- triclinic lithium diphosphate [P-1, No. 2], (010)-oriented surface: DFT-r2SCAN ionisation energy 7.01 eV
- monoclinic indium vanadate [C2/m, No. 12], (110)-oriented surface: DFT-r2SCAN ionisation energy 7.07 eV
- tetragonal Sn2HgMgP4 [I-4, No. 82], (100)-oriented surface: r2SCAN+rVV10 ionisation energy 5.29 eV
- trigonal GaSiO3 [P-31m, No. 162], (10-11)-oriented surface: DFT-r2SCAN ionisation energy 7.20 eV
- stannite CdAg2GeSe4, (001)-oriented surface: r2SCAN+rVV10 ionisation energy 5.26 eV
- trigonal Be2MgP2 [P-3m1, No. 164], (0001)-oriented surface: DFT-r2SCAN ionisation energy 4.77 eV
- trigonal Sr2CN2F2 [P-3m1, No. 164], (01-11)-oriented surface: r2SCAN+rVV10 ionisation energy 4.81 eV
- trigonal Ba2H3I [P-3m1, No. 164], (10-11)-oriented surface: DFT-r2SCAN ionisation energy 4.48 eV
- hexagonal In2Rb2As2O [P63/mmc, No. 194], (0001)-oriented surface: r2SCAN+rVV10 ionisation energy 2.06 eV
- monoclinic HgAgSbSe2 [P21/m, No. 11], (010)-oriented surface: r2SCAN+rVV10 ionisation energy 5.17 eV
- orthorhombic CuNa2P [Cmcm, No. 63], (100)-oriented surface: r2SCAN+rVV10 ionisation energy 2.36 eV
- K2S2O7 [C2/c], (100) surface: DFT-r2SCAN ionisation energy 6.90 eV
- orthorhombic CdSrK2Sb2 [Pmc21, No. 26], (010)-oriented surface: DFT-r2SCAN ionisation energy 1.96 eV
- C12TeF10 [P21], (10-1) surface: r2SCAN+D4 ionisation energy 5.78 eV
- cubic perovskite cesium tin trichloride, (110)-oriented surface: r2SCAN+rVV10 ionisation energy 5.05 eV; vs measured: CsSnCl3 (Pm-3m): ionisation energy 6.44 eV (film, UPS aligned with DFT DOS)
- rhombohedral Pt3Na4O8 [R-3m, No. 166], (0001)-oriented surface: DFT-r2SCAN ionisation energy 1.55 eV